First-principles data

## Ag₆As₂O₆SSe (No. 146)
r²SCAN+D3(BJ) results
remark: without LO-TO splitting
highest optical phonon frequency at Γ: 1040 cm⁻¹

## AgAsCO (No. 11)
r²SCAN+D3(BJ) results
min. optical phonon freq. at Γ (imag. as negative): 24.25 cm⁻¹

## BaAg2SiSe2Te2 (C2)
r²SCAN+D3(BJ)-ATM results
electron effective mass m*: 0.43 m₀

## Nb, uniaxial strain ∥ [001]: +0.75%
vdW-DF2 results
volume: 19.2 Å^3/atom
experiment: unstrained Nb (Im-3m): volume 18.56 Å³/atom (diffraction)

## Ba2Sr2SbBr5 (Immm)
PBEsol results
bulk modulus: 24 GPa

## N₂OScTa (No. 46)
MACE-MPA-0 (machine-learned potential) results
remark: doubtful
formation enthalpy: -1.93 eV atom⁻¹

## CuPdSr₂ (No. 160), under biaxial strain of -3% in the (11-20) plane, other dimensions fixed
r²SCAN results
min. optical phonon freq. at Γ (imag. as negative): 74.95 cm⁻¹

## GaHfPt₆ (No. 123)
PBEsol results
min. optical phonon freq. at Γ (imag. as negative): 73.10 cm⁻¹
phonon-limited basal-plane resistivity at room temperature: 28.27 μΩ cm
ρph(300 K) along c: 26.90 μΩ cm
electron-phonon coupling strength λ: 0.269
electronic mean free path at room temperature: 6.983 nm

## thortveitite-type In2Ge2O7 (C2/m), +1.5% biaxial strain in the (001) plane
vdW-DF results
E_strain: 2.856 meV per atom
direction-averaged in-plane stress σip (positive for tension): 2.160 GPa

## BiO₂Y₂ (No. 139), biaxially strained by -1.2% in the (100) plane
SevenNet-l3i5 (machine-learned potential) results
volume: 20.5 Å^3/atom

## SnHgS2 (P3m1), +1.5% uniaxial strain along [11-20], other dimensions held
PET-OMAD-S (machine-learned potential) results
remark: doubtful: it relaxed to a cell whose proportions differ from the given one's by over 8%
min. optical phonon freq. at Γ (imag. as negative): 17.13 cm⁻¹

## Se₃Ta₄Te₅ (No. 8)
optB86b-vdW results
remark: doubtful: it includes the strain energy of another functional's geometry
formation enthalpy: -0.48 eV atom⁻¹

## BAl2As2Sb (Pm)
B1WC results
calculated direct band gap: 1.757 eV

## B2 AlRu (No. 221)
HSE06 results
density of states N(E) averaged over approximately EF ± 0.2 eV: 0.612 states/eV per atom
Fermi velocity averaged over the Fermi surface: 7.200 10⁵ m/s

## Y2LuInO (P4/mmm), at 15 GPa
r²SCAN results
min. optical phonon freq. at Γ (imag. as negative): 121.2 cm⁻¹

## α-GeTe (No. 160), uniaxial strain ∥ [1-100]: +0.5%
LDA results
E_strain: 0.161 meV per atom
uniaxial stress (+ tensile, − compressive): 0.396 GPa